DFT results

Crystal & Symmetry & System & lab value & Method & Result \\
\hline
lithium thorium nitride Li$_2$ThN$_2$ & P-3m1 & - & Li2ThN2 (P-3): volume 13.11 Å³/atom (diffraction) & r²SCAN+rVV10 & volume per atom 12.9 Å³ per atom \\
cobalt tin germanide Co$_3$SnGe$_2$ & P6/mmm & - & - & r2SCAN meta-GGA & calculated density 8.53 g cm⁻³; signed distance to the hull of all other phases (positive above) 7 meV/atom; cohesive energy E$_c$ 4.26 eV/atom; electronic density of states at the Fermi level N(E$_F$) 0.32 per eV per atom \\
beta-mercuric peroxide & - & - & - & r²SCAN+D4 & calculated density 8.70 g cm⁻³; signed distance to the hull of all other phases (positive above) 302 meV/atom \\
3R beta-CuSCN & R3m & - & - & r2SCAN meta-GGA & ΔE$_f$ 0.14 eV/atom \\
NaGeI$_3$ & R3c & - & - & r²SCAN+rVV10 & B$_0$ 15 GPa \\
Yb-Hg compound YbHg$_3$ & P6$_3$/mmc & - & - & r2SCAN meta-GGA & net spin moment 0.00 μ_B/atom \\
scandium tin boride Sc$_3$SnB & Pm-3m & - & - & DFT (PBEsol) & ΔE$_f$ -0.64 eV/atom \\
PbGe$_2$Br$_3$Cl$_3$ & P3 & - & - & r²SCAN+rVV10 & minimum optical phonon frequency at q = 0 40 cm⁻¹; highest optical phonon frequency for q → 0 including the nonanalytic term 293 cm⁻¹; combined spectral width of the hyperbolic regions 145 cm⁻¹; ω$_{min}$ of the polar optical modes 40 cm⁻¹ \\
lithium iodide & P6$_3$mc & - & - & r²SCAN+rVV10 & pressure derivative of the average refractive index (dn/dP) 28.04 10⁻³ per GPa; largest stress-optical coefficient 13.37 per TPa; highest AO figure of merit for longitudinal acoustic waves 20.9 10⁻¹⁵ s³/kg; Brillouin figure (n⁷p²/ρv)_max 204.5 10⁻⁹ m² s/kg \\
Cu-Zn compound Cu$_2$Zn & Immm & - & - & r2SCAN meta-GGA & net spin moment 0.00 μ_B/atom \\
Sc-Hf-Zr-Ni compound ScHfZr$_2$Ni$_2$ & Cmmm & - & - & r2SCAN meta-GGA & ΔE$_f$ -0.29 eV/atom \\
LiAlB4 & P6/mmm & - & - & r2SCAN meta-GGA & logarithmically averaged phonon energy ħω_log 62.2 meV; r2SCAN London penetration depth λ$_L$ in the clean limit 38 nm; ξ$_0$ (clean limit, r2SCAN) 55 nm; spread of SC gap Δ(k) over the FS, r2SCAN 131 %; r2SCAN product λ⟨ω²⟩ of EPC constant and mean square phonon frequency 3275 meV² \\
Na2TiS3 & C2/m & - & - & HSE06 hybrid DFT & calculated bandgap 2.03 eV \\
silver lead chloride AgPbCl$_3$ & R3c & - & - & HSE06 hybrid DFT & calculated smallest direct gap 4.21 eV \\
niobium iron boride NbFeB$_3$ & Cmcm & - & - & DFT (PBEsol) & ΔE$_f$ -0.66 eV/atom \\
Mg2CdIn & P4/mmm & - & - & phonons alone in r²SCAN, at 300 K & electron MFP at 300 K from r²SCAN 16.0 nm \\
magnesium gallium germanide MgGaGe & P4/nmm & - & - & r2SCAN meta-GGA & net spin moment 0.00 μ_B/atom \\
NaLiMg2As2 & P63mc & - & - & r²SCAN+rVV10 & ΔE$_f$ -0.78 eV/atom \\
lithium silicide Li$_2$Si & R-3m & - & - & r²SCAN+rVV10 & spin polarization P of the electric current (P < 0 for minority spin) 0.0 %; rms electron velocity at the Fermi level 8.11 10⁵ m/s; ħω_p (minimum over directions) 2.46 eV; bulk resistivity times mean free path, ρ$_{0λ}$ 23.0 10⁻¹⁶ Ω m²; ρλ along the best axis 17.4 10⁻¹⁶ Ω m²; ρλ along the worst axis 64.6 10⁻¹⁶ Ω m² \\
Li-Rh-In compound LiRhIn$_2$ & Fm-3m & - & - & r2SCAN meta-GGA & ρ$_{ph}$(300 K) along the best-conducting direction (r2SCAN) 8.74 μΩ cm; ratio of the largest to the smallest principal resistivity calculated with r2SCAN 1; r2SCAN electron-phonon resistivity at 77 K in the Ziman approximation 1.69 μΩ cm; r2SCAN phonon-limited TCR at 300 K 0.352 % per K; Drude relaxation time at 300 K (r2SCAN) 11.0 fs; Drude plasma frequency calculated with r2SCAN 7.15 eV \\
LuCuO2 & R-3m & - & - & r2SCAN meta-GGA & high-frequency dielectric constant ε$_∞$ (r2SCAN) 4.79 \\
cesium protactinium oxide CsPaO$_3$ & Pm-3m & - & - & r2SCAN meta-GGA & ΔE$_f$ -3.30 eV/atom \\
Na3YBi2 & P-3m1 & - & - & r²SCAN+rVV10, averaged at 300 K & ⟨m$_h$*⟩ 0.31 m_0 \\
cubic calcium zirconium hexafluoride & Fm-3m & - & - & r²SCAN+rVV10 & volume per atom 19.2 Å³ per atom \\
Hf2NiIr4Pt & P4/mmm & - & - & r2SCAN meta-GGA & net spin moment 0.00 μ_B/atom \\
lutetium scandium selenide LuScSe$_3$ & R-3 & gap: own, wavelength: 589, thickness: 500 & - & r2SCAN meta-GGA & birefringence at a wavelength of 589 nm 0.419 \\
CaPtH3 & Pm-3m & - & - & r2SCAN meta-GGA & ρ$_{ph}$(300 K) along the best-conducting direction (r2SCAN) 5.52 μΩ cm; ratio of the largest to the smallest principal resistivity calculated with r2SCAN 1; r2SCAN electron-phonon resistivity at 77 K in the Ziman approximation 0.32 μΩ cm; phonon-limited temperature coefficient of resistivity α (300 K) 0.69 % per K; Drude relaxation time at 300 K (r2SCAN) 19.7 fs; Drude plasma frequency calculated with r2SCAN 6.71 eV \\
HgOs3O9 & P-3m1 & - & - & r2SCAN meta-GGA & calculated density 9.26 g cm⁻³; signed distance to the hull of all other phases (positive above) 137 meV/atom; cohesive energy E$_c$ 4.74 eV/atom; electronic density of states at the Fermi level N(E$_F$) 0.48 per eV per atom \\
cubic perovskite SrNbO$_3$ & - & - & - & r2SCAN meta-GGA & net spin moment 0.00 μ_B/atom \\
PbICl & C2/m & - & - & r²SCAN, of the electrons alone, at long wavelengths & Δn 0.324; optical refractive index 2.472 \\
Cr$_2$GeSe$_4$ & C2/m & - & - & r²SCAN+rVV10 & net spin moment 0.86 μ_B/atom \\
Li-In compound LiIn$_2$ & Cmcm & - & - & r2SCAN meta-GGA & volume per atom 22.6 Å³ per atom \\